Ru2PtGa4 (space group I4/mmm) was studied in PET-OMat-S (machine-learned potential), where its bulk elastic modulus equals 149 GPa.

Hf2Nb2CN3 (space group Pmmm) was studied in r2SCAN, where its bulk elastic modulus equals 290 GPa.

zinc blende CdS was studied in PET-MAD-S 1.6 (machine-learned potential), where its bulk elastic modulus equals 60 GPa. Experimentally, CdS (P63mc) has a bulk modulus of 60.7 GPa.

Within PBEsol, AuCuGa2Te4 (space group I-42m) is found to have a bulk elastic modulus of 55 GPa.

Within r2SCAN, Sc3In2N5 (space group Immm) is found to have a bulk elastic modulus of 201 GPa.

Within SevenNet-0 (machine-learned potential), TaGa2Al3 (space group P-4m2) is found to have a bulk elastic modulus of 89 GPa.

BaMg2Ag2 (space group I4/mmm) was studied in PBEsol, where its bulk elastic modulus equals 41 GPa.

KYRuH6 (space group F-43m) was studied in N12, where its bulk elastic modulus equals 64 GPa.

Zr3AgZn2 (space group P4/mmm) was studied in PET-MAD-S 1.6 (machine-learned potential), where its bulk elastic modulus equals 106 GPa.

Within PET-OMAD-S (machine-learned potential), Ti5Al2 (space group C2/m) is found to have a bulk elastic modulus of 106 GPa.

Within PET-OMAD-S (machine-learned potential), AgIn2 (space group Fm-3m) is found to have a bulk elastic modulus of 57 GPa.

Ta2VN3 (space group Cm) was studied in PET-OMAD-S (machine-learned potential), where its bulk elastic modulus equals 312 GPa.